DFT results

Task: estimate the SevenNet-l3i5 (machine-learned potential) result for hexagonal MgScInC (P-6m2).
Answer: bulk modulus K 53 GPa

Task: estimate the DFT-LDA result for monoclinic Mg2HgS2Se (Cm).
Answer: bulk modulus K 59 GPa

Task: estimate the PET-OMat-S (machine-learned potential) result for HfZr2N3 (I4/mmm).
Answer: bulk modulus K 240 GPa

When AlAs (F-43m) is measured, the bulk modulus is 74 GPa (X-ray diffraction in a diamond anvil cell).
Q: What does DFT-LDA give for wurtzite AlAs (P6_3mc)?
A: The bulk modulus K is 76 GPa.